DFT results

With PBEsol, we obtain for BaCoIrO₆ [P312] a volume per atom of 13.8 Å3/atom.
Calculations on La₄SeS₃At₄ [Cm] with r2SCAN+D3(BJ) yield an average distance between S and its 4 nearest neighbours of 2.863 Å and an average distance between Se and its 4 nearest neighbours of 2.913 Å.
Calculations on CoNi₂Al₃ [P3̄m1] with PBEsol yield a volume per atom of 11.6 Å3/atom.
Calculations on GaAlN2 [R-3m] (+1.6% uniaxial strain along [11-20]) with TASK yield a calculated minimum direct band gap of 4.391 eV.
With PET-OMAD-S (machine-learned potential), we obtain for Pt2Mo-type VNi2 [Immm] (+3% uniaxial strain along [001]) a volume per atom of 11.1 Å3/atom. In experiments on unstrained VNi2 (Immm), the volume is 11.57 Å³/atom (diffraction).
With PBEsol, we obtain for KPt₂As₂ [I4/mmm] (on the lattice of KCo2As2) a lowest optical phonon frequency at Γ (imaginary shown as negative) of 47.54 cm^-1.
With r2SCAN, we obtain for Zr₃PdAl₃Si₂ [P6̄2m] a bulk resistivity at room temperature of 126.6 μΩ cm.
With r2SCAN, we obtain for BaGaAlSe4 [P4/nbm] (-1.5% biaxial strain in the (001) plane) a volume per atom of 28.6 Å3/atom.
With r2SCAN, we obtain for Zn5S2Se3 [Imm2] (+2.4% uniaxial strain along [010]) an ε_s of 9.3.
With PBEsol+D3, we obtain for SrMg₂AsP [P3m1] (1 + 1 superlattice) a formation energy per atom of -1.03 eV per atom.
Calculations on Ti₂ZnGe₃ [Amm2] (+2% biaxial strain in the (100) plane, other dimensions held) with r2SCAN yield a near-Fermi-level density of states (DOS, window half-width ≈ 0.2 eV) of 0.485 states/eV per atom, a strain energy E_s of 9.743 meV per atom and a mean in-plane stress σ_∥ (positive = tensile) of 4.704 GPa.
Calculations on NaH₄WNS₄ [I4̄] with optPBE-vdW yield a formation energy per atom of -0.60 eV per atom.
With PET-OMat-S+D3(BJ) (machine-learned potential), we obtain for ordered SrS₀.₅Se₀.₅ [P4/mmm] (-0.75% biaxial strain in the (110) plane) a strain energy E_s of 1.273 meV per atom and a mean in-plane stress σ_∥ (positive = tensile) of -0.975 GPa.
Calculations on CdZn₂Se₃ [Cc] with Stillinger-Weber (force field) yield a volume per atom of 24.3 Å3/atom.
With r2SCAN, we obtain for SrTiF₅ [C2/c] (at 6 GPa) (remark: without LO-TO splitting) a top zone-centre optical mode of 609 cm^-1.
Calculations on Ba₂Zn₂O₂SeTe [P3m1] with PBEsol yield a formation energy per atom of -1.72 eV per atom.
With HSE06, we obtain for zincblende boron phosphide [F4̄3m] (-2.4% uniaxial strain along [001], other dimensions held) a ⟨d_NN⟩ of 1.943 Å, a smallest first-neighbour distance of phosphorus of 1.943 Å and a maximum distance from P to its first-shell neighbors of 1.943 Å.
Calculations on Ba2Zn2SiSn [P-6m2] with LDA yield a volume per atom of 27.4 Å3/atom.
Calculations on SiF4 [I-43m] (at 2 GPa) with HSE06+D3 yield a lowest optical phonon frequency at Γ (imaginary shown as negative) of 151.4 cm^-1.
Calculations on Li3AgAu2At6 [P31m] with PBEsol yield a volume per atom of 35.4 Å3/atom.
With HSE06, we obtain for ordered In₀.₅Al₀.₅S [C2/c] a formation energy per atom of -0.89 eV per atom.
Calculations on Ag3Ga2 [P-3m1] with LDA yield a formation energy per atom of 0.04 eV per atom.
Calculations on SrNi₂Si [R3̄m] with HSE06 yield a lowest optical phonon frequency at Γ (imaginary shown as negative) of 77.36 cm^-1.
With PBEsol, we obtain for Ga2TeS2 [I41md] an average electronic part of the relative permittivity of 6.819, a directionally averaged long-wavelength refractive index of 2.611 and a signed birefringence (n_ε − n_ω) of -0.093.